{"compound": "Al4As3Sb", "space_group": "Pmm2", "system": "-2.4% biaxial strain in the (100) plane", "method": "LDA", "lowest optical phonon at the zone centre (negative if imaginary) [cm⁻¹]": 65.76}
{"compound": "ordered Sn0.25Si0.75", "space_group": "#115", "system": "biaxially strained by +2% in the (110) plane", "method": "GW (G0W0 from PBE)", "calculated smallest direct gap [eV]": 0.788}
{"compound": "zirconium sulfocarbide MAX phase", "system": "biaxially strained by +2.4% in the (11-20) plane", "method": "r2SCAN", "calculated band gap [eV]": 0.0, "measured": "unstrained Zr2CS (211 MAX phase, hexagonal, P63/mmc): band gap 0 eV (metallic, no gap)"}
{"compound": "SnCu2Ag", "space_group": "#38", "method": "SevenNet-0 (machine-learned potential)", "shear modulus (Hill average) [GPa]": 17.64, "Young's modulus (Hill average) [GPa]": 49.92, "Poisson's ratio (Hill average)": 0.415, "longitudinal speed of sound in a polycrystal [km/s]": 3.653, "transverse speed of sound in a polycrystal [km/s]": 1.394, "elastic Debye temperature [K]": 186.2}
{"compound": "Ba5VSn4O15", "space_group": "Cmmm", "method": "PBE+U", "lattice constant a [Å]": 5.858, "lattice constant b [Å]": 29.29, "lattice constant c [Å]": 4.147}
{"compound": "MgPbSe2", "space_group": "R-3m", "method": "PBEsol", "volume [Å³ per atom]": 24}
{"compound": "MgGeN2", "space_group": "P3m1", "system": "+4.5% shear strain between [1-100] and [0001]", "method": "PBE", "lowest optical phonon at the zone centre (negative if imaginary) [cm⁻¹]": 155.7}
{"compound": "As2STe2", "space_group": "#160", "system": "same cell size and shape as Sb2STe2", "method": "PBEsol+D3(BJ)", "hole mass (harmonic mean over directions) [m_e]": 0.375}